formula	space group	functional	remark	result	observed
Pb6SnSe7	R-3m	GGA-PBEsol	-	C44 48.56 GPa; Poisson's ratio (Voigt–Reuss–Hill average) 0.261; longitudinal wave speed cL in a polycrystal 3.418 km/s; polycrystalline transverse sound velocity 1.944 km/s; θD^el 211.7 K	-
CMgTi2	R-3m	PET-OMAD-S (machine-learned potential)	-	C44 36.41 GPa; Poisson's ratio (Voigt–Reuss–Hill average) 0.232; longitudinal wave speed cL in a polycrystal 6.831 km/s; polycrystalline transverse sound velocity 4.035 km/s; θD^el 539.8 K	-
CdCu2SiSe4	I-42m	MACE-MPA-0 (machine-learned potential)	-	C44 28.26 GPa; Poisson's ratio (Voigt–Reuss–Hill average) 0.339; longitudinal wave speed cL in a polycrystal 4.045 km/s; polycrystalline transverse sound velocity 1.998 km/s; θD^el 234.1 K	-
Al4CdSb4Se	R3m	SevenNet-l3i5 (machine-learned potential)	-	C44 14.30 GPa; Poisson's ratio (Voigt–Reuss–Hill average) 0.337; longitudinal wave speed cL in a polycrystal 3.900 km/s; polycrystalline transverse sound velocity 1.932 km/s; θD^el 207.3 K	-
O6Os2Sr	P-31m	GGA-PBEsol	-	C44 38.63 GPa; ω_max(Γ) of the simulation cell 657.2 1/cm; Poisson's ratio (Voigt–Reuss–Hill average) 0.341; longitudinal wave speed cL in a polycrystal 4.441 km/s; polycrystalline transverse sound velocity 2.183 km/s; θD^el 303.7 K	-
MgCu2SnSe4	I-4	GGA-PBEsol	-	C44 29.62 GPa; Poisson's ratio (Voigt–Reuss–Hill average) 0.346; longitudinal wave speed cL in a polycrystal 4.136 km/s; polycrystalline transverse sound velocity 2.008 km/s; θD^el 234.3 K	-
BaCdRu2	R-3m	PET-OMat-S (machine-learned potential)	-	C44 8.64 GPa; Poisson's ratio (Voigt–Reuss–Hill average) 0.394; longitudinal wave speed cL in a polycrystal 3.459 km/s; polycrystalline transverse sound velocity 1.445 km/s; θD^el 162.2 K	-
CSnV2 MAX phase	-	PET-OMat-S (machine-learned potential)	-	C44 78.01 GPa; Poisson's ratio (Voigt–Reuss–Hill average) 0.270; longitudinal wave speed cL in a polycrystal 5.765 km/s; polycrystalline transverse sound velocity 3.235 km/s; θD^el 449.1 K	-
Hg3Se5TeZn3	P3m1	PET-OMAD-S (machine-learned potential)	-	C44 17.64 GPa; Poisson's ratio (Voigt–Reuss–Hill average) 0.342; longitudinal wave speed cL in a polycrystal 3.311 km/s; polycrystalline transverse sound velocity 1.621 km/s; θD^el 182.2 K	-
CdMgTe3Zn	R3m	PET-OMAD-S (machine-learned potential)	-	C44 12.50 GPa; Poisson's ratio (Voigt–Reuss–Hill average) 0.337; longitudinal wave speed cL in a polycrystal 3.422 km/s; polycrystalline transverse sound velocity 1.696 km/s; θD^el 178.8 K	-
Al3Ca3Ge2Pd	P-62m	MACE-MPA-0 (machine-learned potential)	-	C44 52.50 GPa; Poisson's ratio (Voigt–Reuss–Hill average) 0.236; longitudinal wave speed cL in a polycrystal 5.422 km/s; polycrystalline transverse sound velocity 3.185 km/s; θD^el 382.3 K	-
CdF6NaRb	P312	PET-MAD-S 1.6 (machine-learned potential)	-	C44 12.14 GPa; Poisson's ratio (Voigt–Reuss–Hill average) 0.327; longitudinal wave speed cL in a polycrystal 3.191 km/s; polycrystalline transverse sound velocity 1.617 km/s; θD^el 201.7 K	-
BeHgS4Zn2	R3m	MACE-MPA-0 (machine-learned potential)	-	C44 23.90 GPa; Poisson's ratio (Voigt–Reuss–Hill average) 0.319; longitudinal wave speed cL in a polycrystal 4.627 km/s; polycrystalline transverse sound velocity 2.384 km/s; θD^el 291.5 K	-
As5Ga4In	I-4m2	GGA-PBEsol	-	C44 48.49 GPa; Poisson's ratio (Voigt–Reuss–Hill average) 0.255; HV (empirical estimate) 5.809 GPa; longitudinal wave speed cL in a polycrystal 4.665 km/s; polycrystalline transverse sound velocity 2.674 km/s; θD^el 307.8 K	-
Zr6CO2	P-31m	MACE-MPA-0 (machine-learned potential)	-	C44 65.42 GPa; Poisson's ratio (Voigt–Reuss–Hill average) 0.318; longitudinal wave speed cL in a polycrystal 6.191 km/s; polycrystalline transverse sound velocity 3.197 km/s; θD^el 418.8 K	-
AgPd5V2	I4/mmm	SevenNet-l3i5 (machine-learned potential)	not the ground state	C44 80.93 GPa; Poisson's ratio (Voigt–Reuss–Hill average) 0.345; longitudinal wave speed cL in a polycrystal 4.826 km/s; polycrystalline transverse sound velocity 2.350 km/s; θD^el 317.6 K	-
AlMg2Y3	P4/mmm	SevenNet-l3i5 (machine-learned potential)	-	C44 30.45 GPa; Poisson's ratio (Voigt–Reuss–Hill average) 0.344; longitudinal wave speed cL in a polycrystal 4.420 km/s; polycrystalline transverse sound velocity 2.154 km/s; θD^el 242.8 K	-
HgS2Te2Zn3	R3m	Stillinger-Weber (force field)	-	C44 21.31 GPa; Poisson's ratio (Voigt–Reuss–Hill average) 0.359; longitudinal wave speed cL in a polycrystal 4.553 km/s; polycrystalline transverse sound velocity 2.136 km/s; θD^el 245.0 K	-
AuGeSb	P3m1	PET-OMat-S (machine-learned potential)	doubtful: it relaxed to a cell whose proportions differ from the given one's by over 8%	C44 19.63 GPa; Poisson's ratio (Voigt–Reuss–Hill average) 0.348; longitudinal wave speed cL in a polycrystal 2.207 km/s; polycrystalline transverse sound velocity 1.065 km/s; θD^el 125.9 K	-
In4Al2N5Sb	P3m1	PET-MAD-S 1.6 (machine-learned potential)	-	C44 29.21 GPa; Poisson's ratio (Voigt–Reuss–Hill average) 0.357; longitudinal wave speed cL in a polycrystal 5.264 km/s; polycrystalline transverse sound velocity 2.486 km/s; θD^el 328.8 K	-
PbSeSnTe	R3m	PET-OMAD-S (machine-learned potential)	-	C44 37.50 GPa; Poisson's ratio (Voigt–Reuss–Hill average) 0.334; longitudinal wave speed cL in a polycrystal 3.016 km/s; polycrystalline transverse sound velocity 1.506 km/s; θD^el 162.4 K	PbSeSnTe (alloy, Fm-3m): Debye temperature = 180 K (from elastic constants, from measured sound speeds)
As4Se3	R-3m	rev-vdW-DF2	-	C44 37.14 GPa; Poisson's ratio (Voigt–Reuss–Hill average) 0.245	-
B4Ga3P7	R3m	PET-OMat-S (machine-learned potential)	-	C44 70.27 GPa; Poisson's ratio (Voigt–Reuss–Hill average) 0.213; HV (empirical estimate) 11.85 GPa; longitudinal wave speed cL in a polycrystal 7.709 km/s; polycrystalline transverse sound velocity 4.654 km/s; θD^el 616.3 K	-
BaRhSi2	R-3m	PET-OMAD-S (machine-learned potential)	-	C44 46.89 GPa; Poisson's ratio (Voigt–Reuss–Hill average) 0.314; longitudinal wave speed cL in a polycrystal 4.736 km/s; polycrystalline transverse sound velocity 2.466 km/s; θD^el 296.8 K	-
Al4CaRhSi2	P4/mmm	PET-OMat-S (machine-learned potential)	-	C44 49.71 GPa; Poisson's ratio (Voigt–Reuss–Hill average) 0.287; longitudinal wave speed cL in a polycrystal 6.434 km/s; polycrystalline transverse sound velocity 3.515 km/s; θD^el 444.1 K	-
BaBiMg2Sb	P3m1	PET-OMAD-S (machine-learned potential)	-	C44 25.14 GPa; Poisson's ratio (Voigt–Reuss–Hill average) 0.245; longitudinal wave speed cL in a polycrystal 3.504 km/s; polycrystalline transverse sound velocity 2.035 km/s; θD^el 210.8 K	-
CaF6VZn	P312	MACE-MPA-0+D3(BJ) (machine-learned potential)	-	C44 47.39 GPa; Poisson's ratio (Voigt–Reuss–Hill average) 0.329; longitudinal wave speed cL in a polycrystal 5.775 km/s; polycrystalline transverse sound velocity 2.918 km/s; θD^el 408.3 K	-
CdB2SiO6	R-3	SevenNet-0 (machine-learned potential)	-	C44 37.33 GPa; Poisson's ratio (Voigt–Reuss–Hill average) 0.292; longitudinal wave speed cL in a polycrystal 7.157 km/s; polycrystalline transverse sound velocity 3.877 km/s; θD^el 608.6 K	-
CuNb4Sn	I422	SevenNet-0 (machine-learned potential)	-	C44 52.80 GPa; Poisson's ratio (Voigt–Reuss–Hill average) 0.399; longitudinal wave speed cL in a polycrystal 5.434 km/s; polycrystalline transverse sound velocity 2.227 km/s; θD^el 286.8 K	-
ScZr2ZnN	P4/mmm	PET-OMat-S (machine-learned potential)	-	C44 79.82 GPa; Poisson's ratio (Voigt–Reuss–Hill average) 0.237; longitudinal wave speed cL in a polycrystal 6.393 km/s; polycrystalline transverse sound velocity 3.753 km/s; θD^el 478.2 K	-
Al3NiY3Zn2	P-62m	MACE-MPA-0 (machine-learned potential)	-	C44 58.82 GPa; Poisson's ratio (Voigt–Reuss–Hill average) 0.241; longitudinal wave speed cL in a polycrystal 5.001 km/s; polycrystalline transverse sound velocity 2.922 km/s; θD^el 356.2 K	-
Sb2SiZn	I-42d	SevenNet-0+D3(BJ) (machine-learned potential)	-	C44 9.78 GPa; Poisson's ratio (Voigt–Reuss–Hill average) 0.431; longitudinal wave speed cL in a polycrystal 3.679 km/s; polycrystalline transverse sound velocity 1.280 km/s; θD^el 144.1 K	-